Calculated properties

crystal & space group & case & theory & average volume per atom [Å3/atom] & expt. \\
\hline
rock-salt lanthanum monoantimonide & - & -2% biaxial strain in the (001) plane & PBEsol & 32 & unstrained LaSb (Fm-3m): volume = 34.35 Å³/atom (diffraction) \\
cubic boron monophosphide & - & +1.5% biaxial strain in the (110) plane & PET-OMAD-S (machine-learned potential) & 12 & unstrained BP (F-43m): volume = 11.77 Å³/atom (diffraction) \\
Ir (iridium) & - & - & LDA & 14 & volume = 14.15 Å³/atom (diffraction) \\
CaAl2C2 & P-3m1 & - & PET-OMat-S (machine-learned potential) & 13 & - \\
B2 MgAg & Pm-3m & - & PBEsol & 18 & volume = 16.85 Å³/atom (diffraction) \\
Li2O (lithia) & Fm-3m & at 4 GPa & RPBE & 8 & Li2O (Fm-3m) at ambient pressure: volume = 8.26 Å³/atom (diffraction) \\
Si7Ge & P-43m & - & Tersoff (force field) & 20 & - \\
hexagonal WC & P-6m2 & +1.2% uniaxial strain along [0001] & r2SCAN & 10 & unstrained WC (P-6m2): volume = 10.38 Å³/atom (300 K, diffraction) \\
rock-salt tin monotelluride & Fm-3m & - & PBE & 33 & volume = 31.11 Å³/atom (diffraction) \\
SrAl4 & I4/mmm & - & PBE & 22 & - \\
AlB2-type yttrium diboride & - & at 3 GPa & r2SCAN & 12 & YB2 (P6/mmm) at ambient pressure: volume = 11.98 Å³/atom (diffraction) \\
GaAs (gallium(III) arsenide) & - & at 2 GPa & GFN1-xTB (tight binding) & 23 & GaAs (F-43m) at ambient pressure: volume = 22.59 Å³/atom (diffraction) \\
TiHfCP & P3m1 & - & PET-MAD-S 1.6 (machine-learned potential) & 14 & - \\
InBNSb & R3m & - & PET-OMAD-S (machine-learned potential) & 17 & - \\
LaNi2P2 & I4/mmm & - & PBEsol & 15 & volume = 15.47 Å³/atom (diffraction) \\
LaGa6 & Pm-3m & - & r2SCAN & 28 & - \\